compound, space group, method, cell volume per atom [A^3/atom], observed
TaGe2, P6222, PBEsol, 15.8, volume 15.79 Å³/atom (diffraction)